Calculated properties

ordered Sr₂Ag₃Al₀.₅Ga₀.₅Sn₄ (I-42m, no. 121) was studied in PET-OMat-S (machine-learned potential), where its average volume per atom equals 26.1 Å³ per atom.

intermetallic Pt₇Zn₂ (P-31m, no. 162) was studied in HSE06, where its average volume per atom equals 14.8 Å³ per atom.

Within r2SCAN, intermetallic W₄Rh₅Zn (P4/mmm, no. 123) is found to have an average volume per atom of 14.4 Å³ per atom.

ordered Cd₀.₂Zn₀.₈Se₀.₆Te₀.₄ (C2, no. 5) was studied in HSE06, where its average volume per atom equals 26.5 Å³ per atom.

Within PBEsol, intermetallic V₁₂Ir₃Rh (Fm-3, no. 202) is found to have an average volume per atom of 13.2 Å³ per atom.

intermetallic MnCuGa (P-62m, no. 189) was studied in PET-OMat-S (machine-learned potential), where its average volume per atom equals 13.5 Å³ per atom.

Ca2TiSiSe2O12 (C2) was studied in PBEsol, where its average volume per atom equals 11.5 Å³ per atom.

Within PET-OMat-S (machine-learned potential), intermetallic MnCo₃Ga₄ (P4/mmm, no. 123) is found to have an average volume per atom of 12.3 Å³ per atom.

Within r2SCAN, intermetallic Pt₂Cu (Cmcm, no. 63) is found to have an average volume per atom of 14.2 Å³ per atom.

SrNiSi (P213) was studied in SevenNet-0 (machine-learned potential), where its average volume per atom equals 21.2 Å³ per atom.

Within LDA, rubidium thallium tantalum selenide (RbTl₂TaSe₄) (I-42m, no. 121) is found to have an average volume per atom of 29.5 Å³ per atom.

Zn5In2Se8 (I-4m2) was studied in PET-OMAD-S+D3(BJ) (machine-learned potential), where its average volume per atom equals 23.4 Å³ per atom.

intermetallic NbW₃ (Immm, no. 71) was studied in PET-OMAD-S (machine-learned potential), where its average volume per atom equals 16.1 Å³ per atom.

Within LDA, ruthenium gallium germanide (Ru₆GaGe) (P-6m2, no. 187) is found to have an average volume per atom of 13.3 Å³ per atom.

cadmium tin sulfide (CdSnS₂) (P6₃mc, no. 186) was studied in SevenNet-l3i5 (machine-learned potential), where its average volume per atom equals 27.3 Å³ per atom.

La8CuSn2 (P-1) was studied in PET-OMAD-S (machine-learned potential), where its average volume per atom equals 29.6 Å³ per atom.

Within MACE-MPA-0 (machine-learned potential), Al₈P₅BiAs₂ (Pm, no. 6) is found to have an average volume per atom of 22.4 Å³ per atom.

ordered RbPt₂Se₁.₅S₁.₅ (P1, no. 1) was studied in PBEsol, where its average volume per atom equals 25.1 Å³ per atom.

Within PET-OMAD-S (machine-learned potential), intermetallic Rh₂Ag₃AuZn₆ (I4mm, no. 107) is found to have an average volume per atom of 14.5 Å³ per atom.

calcium platinum phosphide (CaPt₃P) (I4mm, no. 107) was studied in PET-OMat-S (machine-learned potential), where its average volume per atom equals 17.8 Å³ per atom.

Ca₂NH (R-3m, no. 166) was studied in HSE06, where its average volume per atom equals 16.0 Å³ per atom. Experiment gives Ca2NH (Fd-3m) a volume of 16.28 Å³/atom (293 K, diffraction).

Within PET-OMat-S (machine-learned potential), manganese cobalt gallium carbide (Mn₂Co₄Ga₂C) (I4/mmm, no. 139) is found to have an average volume per atom of 11.2 Å³ per atom.

intermetallic Au₂Ag₈InSn (P-1, no. 2) was studied in PET-MAD-S 1.6 (machine-learned potential), where its average volume per atom equals 18.3 Å³ per atom.

Within PBEsol, intermetallic Hf₃CdHg₂Ga₆ (C2/m, no. 12) is found to have an average volume per atom of 17.8 Å³ per atom.

intermetallic Nb₂Ni₇ (C2/m, no. 12) was studied in r2SCAN, where its average volume per atom equals 11.9 Å³ per atom.

Within CHGNet 0.3.0 (machine-learned potential), orthorhombic VBaS₃ is found to have an average volume per atom of 22.3 Å³ per atom. Experimentally, it has a volume of 21.73 Å³/atom (diffraction).

Within r2SCAN, yttrium palladium platinum silicide (Y₂Pd₅PtSi) (Cm, no. 8) is found to have an average volume per atom of 17.5 Å³ per atom.

Within r2SCAN, ZnCu₂SiS₃Se (Cm, no. 8) is found to have an average volume per atom of 18.6 Å³ per atom.

ZrSnS3Se (Cm) was studied in HSE06+D3, where its average volume per atom equals 24.4 Å³ per atom.

Within r2SCAN+D3(BJ), intermetallic Ti₂Sn (Cmcm, no. 63) is found to have an average volume per atom of 17.9 Å³ per atom. Measurements on Ti2Sn (P63/mmc) find a volume of 17.81 Å³/atom (diffraction).

Within LDA, calcium antimonide (CaSb) (P6₃/mmc, no. 194) is found to have an average volume per atom of 30.3 Å³ per atom.

BaAuSn (Imm2) was studied in PBEsol, where its average volume per atom equals 28.0 Å³ per atom.